Task: estimate the r²SCAN result for D88 Zr$_5$Si$_3$.
Answer: ρ (I ∥ a) at 300 K 52 μΩ·cm and electrical resistivity along the c axis at 300 K 26 μΩ·cm

Experimentally, W2C (Pbcn) has a resistivity of 76 μΩ cm (orthorhombic).
Task: estimate the r²SCAN result for zeta-Fe2N-type ditungsten carbide.
Answer: ρ (I ∥ a) at 300 K 27 μΩ·cm, resistivity ρ$_b$ at T = 300 K 45 μΩ·cm and electrical resistivity along the c axis at 300 K 30 μΩ·cm

In experiments on ZrB (fcc, Fm-3m), the resistivity is 30 μΩ cm.
Q: What does r²SCAN give for zirconium monoboride (space group R$\bar{3}$m)?
A: The ρ (I ∥ a) at 300 K is 13 μΩ·cm and the electrical resistivity along the c axis at 300 K is 54 μΩ·cm.

Task: estimate the r²SCAN result for La$_2$Rh$_3$Si$_5$ (space group Ibam).
Answer: ρ (I ∥ a) at 300 K 160 μΩ·cm, resistivity ρ$_b$ at T = 300 K 120 μΩ·cm and electrical resistivity along the c axis at 300 K 86 μΩ·cm

Q: What does r²SCAN give for AgAl$_2$ (space group P$\bar{3}$m1)?
A: The ρ (I ∥ a) at 300 K is 4.2 μΩ·cm and the electrical resistivity along the c axis at 300 K is 7.3 μΩ·cm.

Q: What does r²SCAN give for IrPdB (space group Fdd2)?
A: The ρ (I ∥ a) at 300 K is 29 μΩ·cm, the resistivity ρ$_b$ at T = 300 K is 57 μΩ·cm and the electrical resistivity along the c axis at 300 K is 33 μΩ·cm.

Task: estimate the r²SCAN result for ordered Ta$_{0.5}$Nb$_{0.5}$Pt (space group Cmmm).
Answer: ρ (I ∥ a) at 300 K 10 μΩ·cm, resistivity ρ$_b$ at T = 300 K 9.6 μΩ·cm and electrical resistivity along the c axis at 300 K 10 μΩ·cm

Task: estimate the GGA-PBEsol result for NiPt (space group I4$_1$/amd).
Answer: ρ (I ∥ a) at 300 K 5.8 μΩ·cm and electrical resistivity along the c axis at 300 K 7.7 μΩ·cm

Q: What does PBEsol + spin-orbit coupling give for NaPt3B (space group P6/mmm)?
A: The ρ (I ∥ a) at 300 K is 10 μΩ·cm and the electrical resistivity along the c axis at 300 K is 7.5 μΩ·cm.

Q: What does r²SCAN give for CaZnSi (space group P6$_3$/mmc)?
A: The ρ (I ∥ a) at 300 K is 67 μΩ·cm and the electrical resistivity along the c axis at 300 K is 130 μΩ·cm.

Q: What does PBEsol + spin-orbit coupling give for Rb$_2$Hg$_7$ (space group P$\bar{3}$m1)?
A: The ρ (I ∥ a) at 300 K is 51 μΩ·cm and the electrical resistivity along the c axis at 300 K is 56 μΩ·cm.

Q: What does r²SCAN give for Nb3GaC (space group Cmcm)?
A: The ρ (I ∥ a) at 300 K is 38 μΩ·cm, the resistivity ρ$_b$ at T = 300 K is 85 μΩ·cm and the electrical resistivity along the c axis at 300 K is 44 μΩ·cm.

Q: What does r²SCAN give for Sc3As2S (space group Immm)?
A: The ρ (I ∥ a) at 300 K is 17 μΩ·cm, the resistivity ρ$_b$ at T = 300 K is 16 μΩ·cm and the electrical resistivity along the c axis at 300 K is 17 μΩ·cm.

Task: estimate the PBEsol + spin-orbit coupling result for Hf2TlC (space group P63/mmc).
Answer: ρ (I ∥ a) at 300 K 8.8 μΩ·cm and electrical resistivity along the c axis at 300 K 70 μΩ·cm

Q: What does r²SCAN give for Ta$_4$CoP (space group P4/mcc)?
A: The ρ (I ∥ a) at 300 K is 130 μΩ·cm and the electrical resistivity along the c axis at 300 K is 85 μΩ·cm.

Task: estimate the r²SCAN result for CaSn (space group Cmcm).
Answer: ρ (I ∥ a) at 300 K 33 μΩ·cm, resistivity ρ$_b$ at T = 300 K 66 μΩ·cm and electrical resistivity along the c axis at 300 K 33 μΩ·cm

Q: What does r²SCAN give for YPtP (space group P-6m2)?
A: The ρ (I ∥ a) at 300 K is 30 μΩ·cm and the electrical resistivity along the c axis at 300 K is 25 μΩ·cm.

Task: estimate the PBEsol + spin-orbit coupling result for BaIr$_2$GaAs (space group I4mm).
Answer: ρ (I ∥ a) at 300 K 39 μΩ·cm and electrical resistivity along the c axis at 300 K 18 μΩ·cm

Task: estimate the r²SCAN result for YbZn$_2$Sb$_2$ (space group P$\bar{3}$m1).
Answer: ρ (I ∥ a) at 300 K 52 μΩ·cm and electrical resistivity along the c axis at 300 K 110 μΩ·cm

Task: estimate the PBEsol + spin-orbit coupling result for Nb4GaSnC2 (space group P-6m2).
Answer: ρ (I ∥ a) at 300 K 17 μΩ·cm and electrical resistivity along the c axis at 300 K 76 μΩ·cm

Q: What does PBEsol + spin-orbit coupling give for Zr$_5$AlSn$_3$ (space group P6$_3$/mcm)?
A: The ρ (I ∥ a) at 300 K is 150 μΩ·cm and the electrical resistivity along the c axis at 300 K is 33 μΩ·cm.

Q: What does PBEsol + spin-orbit coupling give for LaSbTe (space group P4/nmm)?
A: The ρ (I ∥ a) at 300 K is 29 μΩ·cm and the electrical resistivity along the c axis at 300 K is 73 μΩ·cm.

In the lab, LaCoPO (P4/nmm) shows a resistivity of 250 μΩ cm (polycrystal, 60% dense, 300 K, four-probe).
Q: What does GGA-PBEsol give for LaCoPO (space group P4/nmm)?
A: The ρ (I ∥ a) at 300 K is 19 μΩ·cm and the electrical resistivity along the c axis at 300 K is 1300 μΩ·cm.

Task: estimate the r²SCAN result for SrGaSn (space group P6$_3$/mmc).
Answer: ρ (I ∥ a) at 300 K 96 μΩ·cm and electrical resistivity along the c axis at 300 K 47 μΩ·cm